{"compound": "MgZnO2", "space_group": "P3m1", "system": "(0001) plane strained biaxially by -1.5%", "method": "MACE-MPA-0 (machine-learned potential)", "atomic volume [Å^3/atom]": 12.1}
{"compound": "CaCN2", "space_group": "R-3m", "system": "at 2 GPa", "method": "DFT (PBE)", "CBM effective mass [mₑ]": 0.61}
{"compound": "Zr2HfC3", "space_group": "P-3m1", "method": "r2SCAN meta-GGA", "mean density of states in a window of roughly ±0.2 eV centred on EF [states/eV per atom]": 0.128, "Drude plasma energy ħω_p averaged over directions [eV]": 3.368, "Drude plasma frequency for light polarized along c [eV]": 3.327, "direction-averaged ρλ [10⁻¹⁶ Ω m²]": 30.71, "(ρλ)_ab [10⁻¹⁶ Ω m²]": 30.35, "c-axis resistivity scaling figure of merit (ρ0λ) [10⁻¹⁶ Ω m²]": 31.43}
{"compound": "Li2CuSb", "space_group": "F-43m", "system": "uniaxial strain ∥ [111]: -2%", "method": "GW (G0W0@PBE)", "theoretical lowest direct band-gap energy E_dir [eV]": 1.432}
{"compound": "SrCuP", "space_group": "P63/mmc", "method": "DFT (PBEsol)", "elastic constant C33 [GPa]": 101.0, "elastic constant C44 [GPa]": 44.75, "Poisson's ratio (Voigt–Reuss–Hill average)": 0.224, "vL (polycrystal) [km/s]": 5.285, "transverse acoustic velocity vT in polycrystalline form [km/s]": 3.153, "Debye temperature from elastic constants [K]": 381.8}
{"compound": "TlCu2Se2", "space_group": "I4/mmm", "method": "DFT (PBEsol)", "atomic volume [Å^3/atom]": 20.2}
{"compound": "GaAlN2", "space_group": "R3m", "system": "+0.5% uniaxial strain along [1-100]", "method": "DFT (PBE)", "strain energy [meV atom⁻¹]": 0.252, "stress along the uniaxial loading direction (positive for tension) [GPa]": 1.441}
{"compound": "In2PSb", "space_group": "R3m", "system": "fixed In2PAs cell", "method": "DFT (PBEsol)", "mean density of states in a window of roughly ±0.2 eV centred on EF [states/eV per atom]": 0.038}
{"compound": "Zn2SSe", "space_group": "P-6m2", "method": "DFT (PBEsol)", "theoretical energy gap [eV]": 0.00}
{"compound": "In2AlPSb2", "space_group": "I-4m2", "method": "DFT (PBEsol)", "theoretical energy gap [eV]": 0.20}
{"compound": "TiWC", "space_group": "P3m1", "method": "DFT (PBEsol)", "ΔEf [eV per atom]": -0.52}
{"compound": "CuScO2", "space_group": "R-3m", "system": "fixed CuGaO2 cell", "method": "DFT (PBEsol)", "mean nearest-neighbour distance [angstrom]": 1.842, "mean distance between the scandium site and the 6 closest atoms [angstrom]": 2.026}
{"compound": "La4Bi3Sb", "space_group": "Pm-3m", "method": "PET-OMAD-S (machine-learned potential)", "highest Gamma-point phonon wavenumber of the calculated cell [1/cm]": 97.92, "E_mix (ref. LaSb and LaBi, both Fm-3m) [meV atom⁻¹]": -2.495}
{"compound": "wurtzite BeO", "space_group": "P63mc", "system": "at 12 GPa", "method": "PET-OMAD-S (machine-learned potential)", "atomic volume [Å^3/atom]": 6.5, "experiment": "BeO (P63mc) at ambient pressure: volume = 6.90 Å³/atom (diffraction)"}
{"compound": "tetragonal BaO2", "space_group": "I4/mmm", "system": "-2.4% biaxial strain in the (001) plane", "method": "SevenNet-0 (machine-learned potential)", "lowest ω_opt(Γ) (< 0 if imaginary) [1/cm]": 151.6}
{"compound": "ScInN2", "space_group": "R3m", "system": "-1.6% biaxial strain in the (0001) plane", "method": "DFT (PBEsol)", "perpendicular strain ε⊥ along the (0001) normal [%]": 1.274}